Q: What does PBEsol give for Sc2SnSe (Cmcm)?
A: The energy of formation is -1.17 eV/atom.

Task: estimate the QSGW result for rocksalt thallium chloride (Fm3̄m, No. 225) (biaxially strained by +2% in the (110) plane).
Answer: theoretical band gap 4.16 eV
When unstrained TlCl (Pm-3m) is measured, the band gap is 3.2 eV (single crystal, luminescence excitation spectra).

Q: What does r2SCAN give for YFeCd5 (P4/mmm) (remark: not the ground state)?
A: The bulk modulus is 62 GPa.

Task: estimate the PET-OMat-S (machine-learned potential) result for intermetallic Sc₄Ag₂ZnAl (R3̄m, No. 166).
Answer: bulk modulus 76 GPa